Calculated properties

- CdFe3S4 [P-43m, no. 215]: r2SCAN, by a search for non-collinear orders net moment with spins free to turn 0.00 μB per formula unit
- Mg2PtH4 [I4/mmm, no. 139]: r2SCANh density 5.73 g/cm³, energy above competing phases 20 meV/atom
- CsAuHg [F-43m, no. 216]: PBE formation energy -0.23 eV per atom
- Ba2VSeS4 [P-1, no. 2]: r2SCAN+rVV10 net magnetic moment 0.00 μB per atom
- Cs2CuSb [Cmcm]: DD-RSH-CAM with spin-orbit coupling computed band gap 2.36 eV
- Bi2O2Se [I4/mmm, no. 139]: HSE06+D3 computed band gap 1.27 eV
- RbCoTe2 [P-1, no. 2]: r2SCAN+rVV10 formation energy -0.49 eV per atom
- CsH2PO4 [P21]: HSE06 computed band gap 7.07 eV
- Zr2Ag [I4/mmm]: r²SCAN volume 21.3 Å³ per atom [lab value: volume 21.08 Å³/atom (diffraction)]
- AlPO4 [P-1, no. 2]: r2SCAN+rVV10 net magnetic moment 0.00 μB per atom
- MnCoB [Ima2, no. 46]: r²SCAN largest atomic moment 2.80 μB, magnetisation 1.71 T, size of the spin polarisation at Fermi level 29 %, lead of parallel spins over the best other order 108 meV per magnetic atom
- AgIrF7 [Imma, no. 74]: PBE volume 19.7 Å³ per atom [lab value: AgIrF7 (Pnma): volume 15.35 Å³/atom (diffraction)]